With HLE16, we obtain for CuS2C2O6F6 (space group P-1) (-1% uniaxial strain along [010]) a magnetic moment of 0.06 μB per atom. Calculations on Fe3Sn (space group P63/mmc) (+0.5% uniaxial strain along [1-100]) with HISS (remark: doubtful: the cells may be in different spin or electronic states, so their differences needn't come from the stated change) yield a magnetic moment of 2.12 μB per atom. Experiment gives unstrained Fe3Sn (P63/mmc) a saturation moment per atom of 1.7 μB (single crystal, 2 K, SQUID magnetometry). Calculations on CCr4Ge2N (space group P-3m1) (ferromagnetic (11-20) planes stacked antiferromagnetically) with r2SCAN yield a magnetic moment of 0.00 μB per atom. With HSE06, we obtain for CoNiPt4 (space group P4/nmm) (+3% shear, axes [110] and [001]) a magnetic moment of 0.74 μB per atom. Calculations on ScCrO4 (space group I41/amd) (spins alternating (001) planes) with LDA yield a magnetic moment of 0.00 μB per atom. With HSE03, we obtain for CaFeRaS6Sr (space group F-43m) (ferromagnetic (001) planes stacked antiferromagnetically) a magnetic moment of 0.00 μB per atom. Calculations on W2VSnS8 (space group P3m1) with HSE06 yield a magnetic moment of 0.09 μB per atom. Calculations on CoMn5Sn6 (space group Immm) with BEEF-vdW yield a magnetic moment of 0.94 μB per atom. With HSE06, we obtain for Al3Np (space group Pm-3m) (uniaxial ε_[110] = +4.5%, ε_⊥ = 0) (remark: not the ground state) a magnetic moment of 1.01 μB per atom. Calculations on Cr4CuInSe8 (space group F-43m) (magnetic configuration: parallel) with r2SCAN yield a magnetic moment of 0.86 μB per atom. With PBEsol, we obtain for BCeIr3 (space group Pm-3m) (biaxial ε_∥ = -0.8%, (001) plane) a magnetic moment of 0.02 μB per atom. With HISS, we obtain for AlCoRuTa (space group Pmmm) (in the TaRuCoCu lattice) (remark: doubtful: a missing or small moment may come from starting with too little spin, or none) a magnetic moment of 0.02 μB per atom.